Simulation summary

GaLaSe<sub>3</sub> (#167) by PET-OMAD-S (machine-learned potential) → average volume per atom 24.1 Å³ per atom
Ba2AlTaO6 (Fm-3m) by SevenNet-l3i5 (machine-learned potential) → compression modulus 164 GPa
KLaO<sub>2</sub> (#194), under 1.5 GPa pressure by WC → calculated minimum direct energy gap 1.590 eV
PtFeSi<sub>4</sub> (#166) by PET-OMat-S (machine-learned potential) → lowest zone-center optical phonon frequency (negative if imaginary) 75.11 cm-1
yttrium monochloride (#164) by LDA → density of electronic states g(E) within roughly 0.2 eV on either side of the Fermi level 1.374 states/eV per atom, ⟨v<sub>F</sub>⟩ 2.018 10⁵ m/s
simple cubic elemental antimony by vdW-DF → density of electronic states g(E) within roughly 0.2 eV on either side of the Fermi level 0.548 states/eV per atom, ⟨v<sub>F</sub>⟩ 14.87 10⁵ m/s
PdCo<sub>6</sub> (#12), (001) biaxial strain, ε<sub>∥</sub> = +2.4%, ε<sub>⊥</sub> = 0 by PBEsol → density of electronic states g(E) within roughly 0.2 eV on either side of the Fermi level 1.102 states/eV per atom, electron spin polarization in an energy window around E<sub>F</sub> -75.04 %, largest on-site spin moment 1.749 μB, half-trace of the in-plane stress tensor (compression negative) 11.02 GPa
NaBH<sub>8</sub>O<sub>7</sub> (#2), (001) biaxial strain, ε<sub>∥</sub> = +2%, ε<sub>⊥</sub> = 0 by MACE-MPA-0+D3(BJ) (machine-learned potential) → strain energy 1.420 meV per atom, half-trace of the in-plane stress tensor (compression negative) 1.243 GPa
BST 50/50 (#225) by optB88-vdW (remark: doubtful: the cells may differ in a second way, such as a distortion that only some of them made, so their differences needn't come from the stated change) → average volume per atom 12.6 Å³ per atom
Ni<sub>2</sub>AuFe (#51) by EAM (force field) → lowest zone-center optical phonon frequency (negative if imaginary) 71.66 cm-1
vacancy-ordered double perovskite cesium hexachlorotungstate(IV) (#225) by r2SCAN → average volume per atom 30.3 Å³ per atom; vs measured: volume 29.87 Å³/atom (293 K, diffraction)
MoNbAs<sub>4</sub> (#8) by PET-MAD-S 1.6 (machine-learned potential) → average volume per atom 17.8 Å³ per atom